Calculated properties

With PBE+SOC, we obtain for a free-standing 2D crystal of TaWS2Se2 (uniaxial strain of -0.8% in the sheet plane, transverse to the shortest primitive vector) (remark: doubtful) a work function of 5.50 eV. Calculations on TiSnS4 in P3m1 (-1.5% uniaxial deformation along [11-20]) with SevenNet-0+D3(BJ) (machine-learned potential) yield an energy relative to the unstrained cell of 1.482 meV/atom and a uniaxial stress, positive in tension of -1.566 GPa. With PW91, we obtain for rock salt PbSe in Fm-3m (+1.6% (001) biaxial strain) (remark: without LO-TO splitting) a top optical phonon of 44 cm-1. Experiment gives unstrained PbSe (Fm-3m) a zone-centre TO phonon of 44 cm⁻¹ (300 K). Calculations on a free-standing 2D crystal of InS (uniaxial ε = -2.4% along the shortest lattice translation) with r²SCAN yield an ionization energy of 6.72 eV. Calculations on Mg2Hg2SeTe3 in Pmm2 (on the lattice of Cd2Hg2SeTe3) with PBE0 yield a calculated band gap of 1.73 eV. With GGA-PBEsol, we obtain for InAs in P63/mmc a longitudinal speed of sound in a polycrystal of 3.861 km/s, a transverse speed of sound in a polycrystal of 1.887 km/s and an elastic Debye temperature of 222.1 K. In experiments on InAs (F-43m), the longitudinal speed of sound is 4.28 km/s, the transverse speed of sound is 2.35 km/s and the Debye temperature is 249 K (bulk value). With HSE, we obtain for zircon-type HfSiO4 a calculated band gap of 7.28 eV. Experimentally, HfSiO4 (amorphous) has a band gap of 6.0 eV. Calculations on Hf2SnGeO8 in Immm with r²SCAN (remark: without LO-TO splitting) yield a top optical phonon of 802 cm-1. With rev-vdW-DF2, we obtain for HfV2O6 in C222 a density of states within about 0.2 eV of the Fermi level of 0.257 states/eV per atom, a spin polarisation near the Fermi level of 89.72 % and a largest spin moment on one atom of 0.933 μB. Calculations on HfPtSe4 in P2/m (+0.5% uniaxial deformation along [001]) with PBE+D3(BJ) yield an energy relative to the unstrained cell of 0.090 meV/atom and a uniaxial stress, positive in tension of 0.349 GPa. With GGA-PBEsol, we obtain for PdCoGaAl in P4mm (external pressure of 6 GPa) a density of states within about 0.2 eV of the Fermi level of 0.456 states/eV per atom, a mean Fermi velocity of 5.195 10⁵ m/s, a spin polarisation near the Fermi level of 13.98 % and a largest spin moment on one atom of 0.450 μB. Calculations on NbMo3 in R-3m with PET-OMAD-S (machine-learned potential) yield an energy of formation of -0.06 eV/atom. Calculations on Sr2HfTiO6 in Amm2 (-1.5% biaxial strain in the (001) plane) with PET-OMat-S+D3(BJ) (machine-learned potential) yield a volume of 12.9 Å³/atom. With GGA-PBEsol, we obtain for MnFe2Pt3Ni6 in Pmm2 a volume of 12.0 Å³/atom. Calculations on a free-standing 2D crystal of MgAl2H8 with GGA-PBEsol yield an electron affinity of 3.26 eV. With GGA-PBE, we obtain for orthorhombic BaI2 in Pnma (+4.5% biaxial strain in the (001) plane) (remark: without LO-TO splitting) a top optical phonon of 98 cm-1. With PBE+D3(BJ), we obtain for 1T-HfSe2 a bulk modulus of 37 GPa. Calculations on NbWMo2S8 in P3m1 (+1% biaxial strain in the (0001) plane) with PBE+D3(BJ) yield a volume of 17.9 Å³/atom. Calculations on La2WO6 in P212121 with r²SCAN yield a lattice constant a of 5.475 Å, a lattice constant b of 9.424 Å, a lattice constant c of 10.38 Å, a density of 6.920 g/cm³, a mean distance to the nearest neighbour of 2.031 Å and a shortest distance from La to its first shell of neighbours of 2.356 Å. With GGA-PBEsol, we obtain for Li2Ni3Ga in R-3m ((10-10) in-plane biaxial strain of +2%, no out-of-plane cell relaxation) a density of states within about 0.2 eV of the Fermi level of 0.619 states/eV per atom and a mean in-plane stress, positive in tension of 4.613 GPa. Calculations on Pb2ZnSeTe2 in P3m1 (at 3 GPa) with PET-OMAD-S (machine-learned potential) yield a bulk modulus of 62 GPa. Calculations on B6N5P in R32 with DFT-LDA yield a hole mass (harmonic mean over directions) of 0.452 m_e. With GGA-PBE, we obtain for NaTaO3 in R3c (remark: doubtful: it includes the strain energy of another functional's geometry) an energy of formation of -2.64 eV/atom. Measurements on NaTaO3 (orthorhombic perovskite, Pnma) find a formation enthalpy of -1378 kJ/mol, or -2.856 eV/atom (powder, 298 K, oxide melt solution calorimetry with thermochemical cycle). With PET-OMAD-S (machine-learned potential), we obtain for SrPbAsI in Pmm2 (external pressure of 1 GPa) a volume of 42.8 Å³/atom.